When VFe2Sn (space group I4/mmm) (under biaxial strain of +1.5% in the (100) plane, other dimensions fixed) is calculated with PBE, the computed band gap is 0.0 eV.

We ran PBE on In2Ga3YN6 (space group P3m1) ((0001) biaxial strain, ε = +1.5%) and found that its computed band gap is 0.6 eV.

We ran PBE on LaYCu2Sb4 (space group P4mm) and found that its computed band gap is 0.0 eV.

We ran PBEsol on LiIO3 (space group P63) (+2% uniaxial strain along [0001]) and found that its computed band gap is 3.3 eV. As measured, unstrained LiIO3 (P63) has a band gap of 4.37 eV (298 K).

We ran PBE on Ga2Sb3P3As2 (space group Imm2) and found that its computed band gap is 0.0 eV.

We ran HSE06@PBE on K2LiInCl6 (space group P4/mmm) and found that its computed band gap is 2.6 eV.

When MgZnO2 (space group Pmn21) is calculated with GW (G₀W₀@PBE), the computed band gap is 3.3 eV. Experimentally, MgZnO2 (alloy, P63mc) has a band gap of 4.5 eV (film).

We ran PBEsol on cubic thallium iodide (space group Pm-3m) and found that its computed band gap is 1.3 eV. Experimentally, TlI (Cmcm) has a band gap of 2.8 eV.

We ran GW (G₀W₀@PBE) on rock-salt MgSe (space group Fm-3m) (+0.75% uniaxial strain along [110]) and found that its computed band gap is 2.8 eV. As measured, unstrained MgSe (zinc blende, F-43m) has a band gap of 4.05 eV (300 K).

We ran rSCAN on Zn2CdTe3 (space group Cmc2_1) and found that its computed band gap is 1.5 eV.

We ran HSE03 on SrBaHfZrO6 (space group P4/mmm) and found that its computed band gap is 4.6 eV.

We ran r²SCAN0 on PbSiC2 (space group P-4m2) and found that its computed band gap is 2.5 eV.

When cubic strontium titanate (-2.4% [110] uniaxial strain) is calculated with LDA (VWN), the computed band gap is 1.7 eV. Experimentally, unstrained SrTiO3 (Pm-3m) has a band gap of 3.2 eV (bulk).

We ran PBE0@PBE on Na5InSe2S2 (space group P2_1) (-1% [001] uniaxial strain) and found that its computed band gap is 3.4 eV.

We ran HSE06@PBE on cadmium selenide (space group F-43m) (constrained to the CdS lattice) and found that its computed band gap is 1.7 eV. Experiment gives unstrained CdSe (sphalerite, F-43m) a band gap of 1.7 eV (300 K, direct).

We ran rev-vdW-DF2 on HfTaNbC3 (space group P3m1) (-1% [0001] uniaxial strain) and found that its computed band gap is 0.0 eV.

When ordered Mg0.8Cd0.2S (space group R3m) (constrained to the Mg4CdSe5 lattice) is calculated with optB88-vdW, the computed band gap is 1.7 eV.

When KZn13 (space group Fm-3c) is calculated with PBEsol, the computed band gap is 0.0 eV.

When Cs2AuMnCl6 (space group P-3m1) (P = 2 GPa) is calculated with PBE, the computed band gap is 0.0 eV.

When orthorhombic barium titanate (under biaxial strain of +1.5% in the (001) plane, other dimensions fixed) is calculated with LDA, the computed band gap is 2.3 eV. When unstrained BaTiO3 (tetragonal, P4mm) is measured, the band gap is 3.3 eV.

When NaGaTe2 (space group I4/mcm) is calculated with PBEsol (remark: doubtful: the gap is so narrow that the bands may be crossed or inverted), the computed band gap is 0.1 eV.

We ran LDA on ordered W0.5Mo0.5Se2 (space group P-6m2) and found that its computed band gap is 0.8 eV. In the lab, W0.5Mo0.5Se2 (monolayer, P63/mmc) shows an optical gap of 1.57 eV (monolayer, 300 K, photoluminescence).

We ran PBEsol on V3Au (space group Pm-3n) (on the lattice of V3Co) and found that its computed band gap is 0.0 eV. In experiments on unstrained V3Au (A15, Pm-3n), the band gap is 0 eV (a metal, no gap).

When PbTaCSn (space group P3m1) (constrained to the GeTaCSn lattice) is calculated with PBEsol, the computed band gap is 0.0 eV.